First-principles data

PBEsol predicts that a (10-10)-oriented surface of TaMoN2 (tantalum molybdenum nitride) [P-3m1, trigonal] (9.9 Å slab) has an E_vac − EF of 4.3 eV.

Experimentally, NbN (phase not stated) has a work function of 3.92 eV. PBEsol gives the (10-10) surface of delta′-NbN [P63/mmc] (5.2 Å film) an E_vac − EF of 3.6 eV.

revPBE+D3(BJ) gives a (010)-oriented surface of CaMgSi (calcium magnesium silicide) [Pnma, orthorhombic] (4.4 Å slab) an E_vac − EF of 2.7 eV.

PBEsol gives a (100)-oriented surface of TaAs2 (tantalum arsenide) [C2/m, monoclinic] (8.1 Å slab) an E_vac − EF of 4.7 eV.

PBEsol gives the (110) surface of B2 PdAl [Pm-3m] (10.8 Å film) an E_vac − EF of 4.8 eV.

LDA predicts that a free-standing 2D crystal of HfZrSe2Te2 [C2/m, monoclinic] (1 monolayer) has an E_vac − EF of 5.2 eV.

revPBE gives a (010)-oriented surface of La-Au compound LaAu [Cmcm, orthorhombic] (5.7 Å slab) an E_vac − EF of 1.6 eV.

PBEsol gives a (10-10)-oriented surface of Co-Al compound CoAl [R-3m, rhombohedral] (5.5 Å slab) an E_vac − EF of 4.2 eV.

In the lab, SiC (phase not stated) shows a work function of 3.5 eV (apparent (Richardson) work function, thermionic emission). HSE06 gives the (11-20) surface of SiC [P3m1] (6.2 Å film) (remark: doubtful: the step to a band edge, which was taken from another method's bands, may not hold here) an E_vac − EF of 4.9 eV.

PBE+D3(BJ) predicts that the (11-20) surface of Si2CGe [R3m] (8.4 Å film) has an E_vac − EF of 4.5 eV.

r²SCAN predicts that a (110)-oriented surface of Mn-Co-Al compound MnCoAl2 [P4/mmm, tetragonal] (4.0 Å slab) (remark: doubtful) has an E_vac − EF of 4.7 eV.

PBE predicts that the (100) surface of ZrTiSi2 [Pmn21] (7.4 Å film) has an E_vac − EF of 3.4 eV.

RPBE predicts that the (010) surface of PdNiGeSi [Pmc21] (11.8 Å film) has an E_vac − EF of 4.0 eV.

PBE predicts that a (100)-oriented surface of HfCoNiSi2 (hafnium cobalt nickel silicide) [I-4m2, tetragonal] (5.5 Å slab) has an E_vac − EF of 4.3 eV.

LDA gives a (010)-oriented surface of Ni2GeSi [P21/m, monoclinic] (6.7 Å slab) an E_vac − EF of 4.7 eV.

PBEsol predicts that the (110) surface of CsCl-type RuSi [Pm-3m] (6.2 Å film) has an E_vac − EF of 5.0 eV.

PBE predicts that a (110)-oriented surface of Cu-Hg-Zn compound Cu2HgZn [Pmmm, orthorhombic] (6.4 Å slab) has an E_vac − EF of 4.6 eV.

PBEsol gives the (010) surface of TaWC2 [C2/m] (7.8 Å film) an E_vac − EF of 4.5 eV.

PBE gives a (100)-oriented surface of MgInAl2Si2 (magnesium indium aluminum silicide) [Pmn21, orthorhombic] (6.0 Å slab) an E_vac − EF of 4.1 eV.

PBEsol gives the (100) surface of Ni6SiSe2 [I4mm] (7.1 Å film) an E_vac − EF of 4.8 eV.

PBE+D3(BJ) gives a free-standing 2D crystal of SbNbS4 [P2/m, monoclinic] (1 monolayer) an E_vac − EF of 5.6 eV.

PBE predicts that Ge substituting for Ga (next to 1 Ga, 1 S and 2 Te) in a sheet of Ga4Te2SeS (12.5% Ge) has an E_vac − EF of 3.9 eV.

Experimentally, TaB2 (P6/mmm) has a work function of 4.09 eV (298 K). rev-vdW-DF2 predicts that a (11-20)-oriented surface of AlB2-type TaB2 (6.2 Å slab) has an E_vac − EF of 5.1 eV.

LDA predicts that a free-standing 2D crystal of 4H(b)-TaSe2 (1 monolayer) has an E_vac − EF of 4.9 eV.

PBE predicts that a (100)-oriented surface of LiAuO (lithium gold oxide) [I4/mmm, tetragonal] (4.6 Å slab) has an E_vac − EF of 5.3 eV.

As measured, Al (Fm-3m) has a work function of 4.25 eV (approximate value). WC predicts that a (311)-oriented surface of α-Al (3.6 Å slab) has an E_vac − EF of 4.5 eV.

r2SCAN+rVV10 gives a (001)-oriented surface of Ta-W-Mo compound TaW2Mo [C2/c, monoclinic] (9.0 Å slab) an E_vac − EF of 4.8 eV.

Experimentally, WTe2 (Pmn21) has a work function of 4.9 eV ((001) face, laser ARPES). LDA gives a free-standing 2D crystal of orthorhombic WTe2 (1 monolayer) an E_vac − EF of 4.6 eV.

PBEsol gives the (001) surface of FeB-type TiSi [Pnma] (5.0 Å film) an E_vac − EF of 4.4 eV.

PBEsol predicts that a (100)-oriented surface of PdNiGe2 (palladium nickel germanide) [Pmn21, orthorhombic] (3.6 Å slab) has an E_vac − EF of 4.8 eV.

PBE predicts that the (10-10) surface of WTiC2 [R-3m] (4.4 Å film) has an E_vac − EF of 4.5 eV.

PBE predicts that a (010)-oriented surface of Au-Al compound AuAl [P21/m, monoclinic] (8.7 Å slab) has an E_vac − EF of 4.2 eV.